DFT results

## Ga3PSb2 (P3m1), 0.5 GPa
DFT (PBEsol) results
theoretical band gap: 0.00 eV

## vulcanite CuTe
DFT-LDA results
theoretical band gap: 0.00 eV

## Pt3KCsSe4 (Fmm2)
WC results
theoretical band gap: 1.05 eV

## ZnCd2Se3 (P3m1)
HISS+SOC results
theoretical band gap: 1.84 eV
measured: ZnCd2Se3 (alloy, P63mc): band gap = 1.99 eV (295 K, photoluminescence)